DFT results

BaIrPtS$_{2}$O$_{4}$ in C2, #5 by DFT (r2SCAN) → net magnetic moment μ 0.3 μB per atom
Fe$_{2}$NiGa in I4/mmm, #139 by DFT-LDA → net magnetic moment μ 1.1 μB per atom; vs experimental value: Fe2NiGa (inverse Heusler, Hg2CuTi type, F-43m): saturation moment per atom = 1.222 μB (SQUID magnetometry)
RhCo in I4$_{1}$/amd, #141 by DFT (r2SCAN) → net magnetic moment μ 1.5 μB per atom
Zr$_{2}$TiGa$_{2}$ in P4/mbm, #127, (100) surface, 3.5 Å film by BEEF-vdW → net magnetic moment μ 0.6 μB per atom